Relaxed structures from a DFT study of vanadium (V, which isn't a vacancy) on Si's site in SiO2 (P3221)

They can include metastable forms and reference structures, such as a clean host or a free molecule. Learned potentials proposed many of the starting structures, and made any amorphous part.

A periodic cell (O48Si23V, charge -2, atomic moments summing to 2.7 μB), relaxed in r2SCAN with forces of up to 0.42 eV/Å left:
72
Lattice="-4.9196 -8.521 0 -9.8392 0 0 0 0 -10.8317" pbc="T T T"
Si -13.399 -6.242 -10.803
Si -6.169 -1.917 -10.726
O -11.885 -6.064 -10.291
O -9.52 -1.935 -10.273
O -6.99 -5.998 -10.168
O -4.672 -1.627 -10.189
O -2.23 -2.507 -9.781
O -9.423 -6.832 -9.715
O -4.523 -6.65 -9.564
O -7.125 -2.526 -9.588
Si -10.951 -6.816 -9.138
Si -3.646 -2.176 -9.076
Si -8.638 -2.433 -8.979
Si -6 -6.424 -8.947
O -11.428 -8.265 -8.83
O -9.167 -3.945 -8.597
O -4.188 -3.53 -8.399
O -6.494 -7.824 -8.329
O -10.914 -5.758 -7.87
O -3.457 -1.058 -7.945
O -6.017 -5.262 -7.826
O -8.851 -1.513 -7.736
Si -10.021 -4.523 -7.345
V -12.744 -8.404 -7.243
Si -5.108 -4.081 -7.18
Si -2.462 -0.041 -7.204
O -10.969 -3.401 -6.656
O -6.058 -2.927 -6.594
O -8.258 -7.485 -6.412
O -4.175 -7.17 -6.354
O -9.009 -5 -6.166
O -1.584 -0.846 -6.135
O -4.144 -4.59 -5.984
O -6.51 -0.372 -5.811
Si -10.941 -2.247 -5.524
Si -8.494 -6.297 -5.371
Si -3.747 -6.049 -5.356
Si -6.056 -1.806 -5.394
O -12.023 -5.969 -4.864
O -9.498 -2.033 -4.858
O -4.535 -1.788 -4.8
O -7.109 -5.916 -4.628
O -9.567 -6.778 -4.267
O -2.12 -2.672 -4.318
O -6.977 -2.465 -4.187
O -4.544 -6.254 -3.946
Si -11.055 -6.511 -3.699
Si -3.544 -2.289 -3.654
Si -8.477 -2.292 -3.645
Si -6.062 -6.324 -3.47
O -11.609 -7.823 -2.948
O -6.413 -7.806 -2.938
O -8.938 -3.652 -2.904
O -4.15 -3.552 -2.852
O -8.578 -1.072 -2.572
O -3.358 -1.087 -2.579
O -10.908 -5.378 -2.543
O -6.151 -5.259 -2.26
Si -12.567 -8.492 -1.838
Si -7.39 -8.492 -1.849
Si -9.961 -4.292 -1.835
Si -5.085 -4.179 -1.696
O -8.325 -7.355 -1.202
O -10.956 -3.168 -1.238
O -13.502 -7.377 -1.131
O -6.003 -3.061 -1.026
O -9.05 -4.924 -0.664
O -6.731 -0.64 -0.701
O -1.583 -0.641 -0.683
O -4.101 -4.856 -0.603
Si -10.984 -2.063 -0.058
Si -8.441 -6.263 -0.004
